orthorhombic HfVSe$_4$ (Cmmm, orthorhombic), ε_[100] = +3%, uniaxial / PET-OMat-S (machine-learned potential) / volume 24.2 Å³ per atom
tetragonal TeCl$_2$ (tellurium dichloride) (P4$_2$/mnm, tetragonal) / MACE-MPA-0+D3(BJ) (machine-learned potential) / volume 35.2 Å³ per atom
orthorhombic ordered In$_{0.5}$Al$_{0.5}$P$_{0.5}$As$_{0.5}$ (Pmm2, orthorhombic) / PBEsol / volume 24.0 Å³ per atom
monoclinic Sc$_5$InN$_6$ (P2/m, monoclinic) / PBEsol / volume 11.4 Å³ per atom
FeNiB (Fmmm), -0.5% biaxial strain in the (100) plane / MACE-MPA-0 (machine-learned potential) / volume 8.9 Å³ per atom
monoclinic NbO$_2$ (niobium dioxide) (C2/m, monoclinic), biaxially strained by +2.4% in the (100) plane / SevenNet-l3i5 (machine-learned potential) / volume 14.2 Å³ per atom [expt.: unstrained NbO2 (I41/a): volume = 11.69 Å³/atom (diffraction)]
rhombohedral Zn$_7$Se$_2$Te$_5$ (R3m, rhombohedral) / PET-OMat-S (machine-learned potential) / volume 27.9 Å³ per atom
hexagonal ordered In$_{0.25}$Ga$_{0.75}$N (P-6m2, hexagonal) / GFN1-xTB (tight binding) / volume 13.7 Å³ per atom
monoclinic YScIn$_4$N$_6$ (Cm, monoclinic) / r2SCAN / volume 15.8 Å³ per atom
AlB4N3As2 (Cm), at 1 GPa / GFN1-xTB (tight binding) (remark: doubtful: it relaxed to a cell whose proportions differ from the given one's by over 8%) / volume 11.9 Å³ per atom
tetragonal Tl$_2$Ba$_2$CuO$_6$ (Tl-2201) (I4/mmm, tetragonal), biaxially strained by +0.75% in the (100) plane / MACE-MPA-0 (machine-learned potential) / volume 16.9 Å³ per atom [expt.: unstrained Tl2Ba2CuO6 (Cmce): volume = 15.87 Å³/atom (diffraction)]
tetragonal ordered Hf$_{0.2}$Ti$_{0.8}$N (I4/m, tetragonal) / GFN1-xTB (tight binding) / volume 9.3 Å³ per atom
γ-Nb$_4$N$_3$, biaxially strained by +1% in the (100) plane / PBEsol / volume 11.9 Å³ per atom
orthorhombic ordered Ta$_{0.5}$Nb$_{0.5}$MoP$_2$ (Imm2, orthorhombic) / PET-OMat-S (machine-learned potential) / volume 15.2 Å³ per atom
orthorhombic HfZrN (Cmmm, orthorhombic), biaxially strained by -1.6% in the (100) plane / PBE / volume 15.6 Å³ per atom
hexagonal SrZrSe$_3$ (strontium zirconium selenide) (P6$_3$/mmc, hexagonal), P = 2 GPa / PBEsol / volume 25.3 Å³ per atom
orthorhombic Ca$_3$PSb (Pmm2, orthorhombic) / SevenNet-l3i5 (machine-learned potential) / volume 34.8 Å³ per atom
trigonal Cd$_3$S$_2$Te (P3m1, trigonal) / SevenNet-0 (machine-learned potential) / volume 29.3 Å³ per atom
rocksalt cesium chloride (Fm-3m, cubic) / SCAN / volume 42.0 Å³ per atom [expt.: volume = 43.24 Å³/atom (diffraction)]
PbSiC2 (P-4m2) / optB88-vdW / volume 14.1 Å³ per atom
SrH4O3 (Pmc21), +0.8% biaxial strain in the (100) plane / PBE+D3(BJ) / volume 9.4 Å³ per atom
monoclinic ordered PtSi$_{0.25}$Sn$_{0.75}$ (Pm, monoclinic) / PBEsol / volume 18.2 Å³ per atom
cubic zirconium nitride / LDA / volume 11.6 Å³ per atom [expt.: volume = 11.99 Å³/atom (diffraction)]
tetragonal Ni$_2$AlSe$_2$ (I4/mmm, tetragonal) / WC / volume 16.7 Å³ per atom